DFT results

Task: estimate the PET-MAD (a learned potential that was trained on r2SCAN), at its own relaxed structure and not DFT's result for beta-Cs2O4S.
Answer: formation energy from the elements -2.05 eV per atom
In the lab, it shows a formation enthalpy of -1410.2 kJ/mol (298 K).

Task: estimate the PBEsol result for TiS3 (space group P21/m).
Answer: formation energy from the elements -1.07 eV per atom

Q: What does HSE06+D3 give for 3R-AgInO2?
A: The formation energy from the elements is -1.08 eV per atom.

Q: What does PBEsol give for cubic perovskite Cl3MnTl (space group #221)?
A: The formation energy from the elements is -1.04 eV per atom.

Task: estimate the r2SCAN+rVV10 result for Cs5P5Se12 (space group #81).
Answer: formation energy from the elements -0.75 eV per atom

Task: estimate the vdW-DF3-opt2 result for body-centered orthorhombic BeH2.
Answer: formation energy from the elements -0.11 eV per atom
When BeH2 (phase not stated) is measured, the formation enthalpy is -4.55 kcal/mol, or -0.0658 eV/atom (298 K).

Task: estimate the optB86b-vdW result for ZrIrSn (space group P-62c).
Answer: formation energy from the elements -0.77 eV per atom

Task: estimate the AM05 result for antifluorite Mg2Ge (space group Fm-3m).
Answer: formation energy from the elements -0.23 eV per atom
Measurements on Mg2Ge (Fm-3m) find a formation enthalpy of -103 kJ/mol (least negative of the published measurements).

Task: estimate the PBEsol result for AuGeY (space group #186).
Answer: formation energy from the elements -0.91 eV per atom

Task: estimate the vdW-DF-cx result for AsBrHg3S4 (space group #186).
Answer: formation energy from the elements -0.22 eV per atom

Task: estimate the revTPSS result for NaCl-type BrNa.
Answer: formation energy from the elements -1.66 eV per atom
Experiment gives it a formation enthalpy of -359.8 kJ/mol, or -1.865 eV/atom (B1, 298 K).

Task: estimate the BEEF-vdW result for LiAlO2 (space group P41212).
Answer: formation energy from the elements -2.79 eV per atom
In the lab, it shows a formation enthalpy of -1190 kJ/mol (298 K, Kubaschewski's thermochemical tables).

Q: What does r²SCAN give for L12 Pt3Y (space group #221)?
A: The formation energy from the elements is -1.06 eV per atom.
In experiments on it, the formation enthalpy is -347.6 kJ/mol, or -0.9007 eV/atom (direct synthesis calorimetry).

Q: What does LAK give for C15 ZrZn2 (space group Fd-3m)?
A: The formation energy from the elements is -0.39 eV per atom.
In experiments on ZrZn2 (Fd-3m), the formation enthalpy is -148 kJ/mol (298 K).

Q: What does vdW-DF3-opt2 give for dimorphite (As4S3) (space group Pnma)?
A: The formation energy from the elements is -0.10 eV per atom.

Task: estimate the revPBE+D3 result for rock-salt FRb.
Answer: formation energy from the elements -2.72 eV per atom
In the lab, FRb (Fm-3m) shows a formation enthalpy of -557.7 kJ/mol (298 K).

Task: estimate the HSEsol result for spinel CdS4Tm2.
Answer: formation energy from the elements -1.91 eV per atom

Task: estimate the rev-vdW-DF2 result for w-InN.
Answer: formation energy from the elements 0.00 eV per atom
Measurements on it find a formation enthalpy of -4.8 kcal/mol (298 K).

Task: estimate the r2SCAN0 result for tetragonal InTe2Tl (space group #140).
Answer: formation energy from the elements -0.57 eV per atom

Task: estimate the revPBE+D3 result for calcite-type BGaO3.
Answer: formation energy from the elements -2.08 eV per atom

Q: What does HSE06+D3 give for Al2CuO4 spinel?
A: The formation energy from the elements is -2.45 eV per atom.
In experiments on it, the formation enthalpy is -1824 kJ/mol, or -2.701 eV/atom (powder, DSC of the reaction with CO).

Q: What does PBE give for fluorite-type Cl2Sr?
A: The formation energy from the elements is -2.53 eV per atom.
Measurements on Cl2Sr (Fm-3m) find a formation enthalpy of -828.4 kJ/mol (298 K).

Q: What does HSE06+D3 give for B1 NSc?
A: The formation energy from the elements is -2.27 eV per atom.
Measurements on it find a formation enthalpy of -75 kcal/mol (298 K).

Task: estimate the RPBE result for LaVI5O16 (space group P21/c).
Answer: formation energy from the elements -0.78 eV per atom